Computed values

We ran SCAN on CsGaS2-mC16 (space group C2/c) and found that its hole mass (harmonic mean over directions) is 2.158 m_e.
When Al replacing Cd (next to 2 S and 2 Se) in Cd3SeS2 (space group No. 36) (5.56% Al-doped) is calculated with PBEsol, the calculated widest gap near the Fermi level is 0.900 eV and the calculated gap between filled and empty levels is 0.000 eV.
When an ultrathin sheet of WSeTe (space group No. 160) (3-layer-thick film) is calculated with B3LYP (remark: doubtful), the ionization energy is 3.77 eV.
When the (110) surface plane of Pb2OFCl (space group No. 67) (film thickness 5.3 Å) is calculated with HSE06, the calculated smallest direct gap is 4.059 eV.
When ordered Sn0.5Ge0.5 (space group No. 44) is calculated with SevenNet-0 (machine-learned potential), the energy of formation is 0.04 eV/atom.
When the (10-10) surface plane of ordered Mg0.5Zn0.5Se (space group No. 186) (film thickness 10.8 Å) is calculated with PBE, the surface energy is 0.41 J/m2.
We ran LAK on an ultrathin sheet of ordered W0.5Mo0.5O3 (space group No. 6) (number of layers: 1) (remark: doubtful) and found that its ionization energy is 8.49 eV.
We ran r2SCAN on the (100) surface plane of Ga3NSb2 (space group No. 119) (film thickness 5.8 Å) and found that its density of states within about 0.2 eV of the Fermi level is 0.180 states/eV per atom.
When the (10-10) surface plane of 2H-aluminum phosphide (film thickness 13.4 Å) is calculated with HSE06@PBE, the ionization energy is 6.12 eV.
We ran PBEsol on the (100) surface plane of LaSi2NbO8 (space group No. 119) (film thickness 6.9 Å) and found that its mean distance to the nearest neighbour is 1.738 Å, its distance between the film's outermost nuclei is 5.996 Å and its shortest distance between two atoms is 1.590 Å.
When NbCoNiSi2 (space group No. 119) is calculated with PBE, the density of states within about 0.4 eV of the Fermi level is 0.639 states/eV per atom, the spin polarisation near the Fermi level is 3.08 % and the largest spin moment on one atom is 0.140 μB.
We ran PBE+D3 on Cs2SnCl6 (cesium hexachlorostannate) (space group No. 139) (remark: doubtful) and found that its hole mass (harmonic mean over directions) is 1.696 m_e.
We ran PET-OMat-S (machine-learned potential) on ordered HgSe0.5Te0.5 (space group No. 156) and found that its volume is 33.9 Å³/atom.
We ran r2SCAN on Sn substituting for As (site 2 of 3) in In3GaN2As2 (space group P-4m2) (12.5% Sn) and found that its density of states within about 0.4 eV of the Fermi level is 0.189 states/eV per atom.
When Mo4IrPt3 (space group No. 25) is calculated with PET-MAD-S 1.6 (machine-learned potential), the energy of formation is -0.34 eV/atom.
In experiments on bulk ScN (rock-salt, Fm-3m), the smallest direct gap is 2.1 eV. We ran PBE0 on the (001) surface plane of rock salt scandium nitride (film thickness 15.8 Å) and found that its calculated smallest direct gap is 1.646 eV.
When Ta2Se4S (space group No. 8) is calculated with PBE+D3(BJ) (remark: doubtful: the cell and its end members may not have kept one structure), the energy of mixing from Ta2S5 and Ta2Se5 in the C2/m structure is 11.16 meV/atom.
We ran LDA on a (0001) thin film of Sb (antimony) (thickness ≈ 15 Å, Sn substituted for the outermost Sb) and found that its work function is 4.81 eV.
When the (010) surface plane of ordered PtGe0.5Si0.5 (space group No. 26) (film thickness 12.0 Å) is calculated with PBE (remark: doubtful), the density of states within about 0.2 eV of the Fermi level is 0.422 states/eV per atom.
We ran r²SCAN+D4 on a neutral P interstitial in Ga4AsPSb2 (space group Pm) (32-atom cell) and found that its net spin moment of the cell is 1 μB and its largest spin moment on one atom is 0.192 μB.
When an ultrathin sheet of BiSbTe3 (space group No. 10) (2-layer-thick film) is calculated with optB88-vdW, the electron affinity is 4.58 eV.
When Ga replacing Ge (4-fold site) in CaBe2Ge2 (space group No. 129) (12.5% Ga-doped) is calculated with PBE, the density of states within about 0.4 eV of the Fermi level is 0.139 states/eV per atom.
When the neutral C vacancy (next to 4 Hf and 2 Ta) in HfTaC2 (space group No. 123) (32-atom host supercell, chemical potentials taken from the elemental phases) is calculated with PBEsol, the defect formation energy is 1.28 eV.
When ordered NaTa0.5Nb0.5O3 (space group No. 146) is calculated with SCAN (remark: doubtful: it includes the strain energy of another functional's geometry), the energy of formation is -2.87 eV/atom.
When Ga replacing Sn in kesterite CZTS (substitution level 1/4) is calculated with PW91 (remark: doubtful: it includes the strain energy of another functional's geometry), the substitution energy is -0.65 eV.
We ran PBEsol on the (010) surface plane of Sc2InY2N5 (space group No. 71) (film thickness 9.3 Å) and found that its surface energy is 1.08 J/m2.
In the lab, SrAu5 (P6/mmm) shows a = 5.627, c = 4.616 Å (diffraction). We ran PBE on SrAu5 (space group No. 191) and found that its density is 13.57 g/cm³, its mean distance to the nearest neighbour is 2.924 Å, its lattice constant a is 5.693 Å, its lattice constant c is 4.677 Å and its mean distance from Au to its 6 nearest neighbours is 2.853 Å.
We ran r2SCAN on the (11-20) surface plane of W2CO (space group No. 156) (film thickness 5.9 Å) and found that its density of states within about 0.2 eV of the Fermi level is 0.370 states/eV per atom.
We ran r2SCAN on LiMgAg2 (space group No. 123) and found that its volume is 17.1 Å³/atom.
We ran PBEsol on the neutral Hf vacancy in HfZr2CN2 (space group No. 156) (24-atom host supercell, chemical potentials taken from the elemental phases) and found that its defect formation energy is 5.76 eV.
We ran PBEsol on the (100) surface plane of Ni2Ag3 (space group No. 12) (film thickness 3.8 Å) and found that its surface energy is 1.51 J/m2.
When In replacing Si in 2H-silicon carbide (substitution level 1/18) is calculated with SevenNet-l3i5 (machine-learned potential), the substitution energy is 3.20 eV.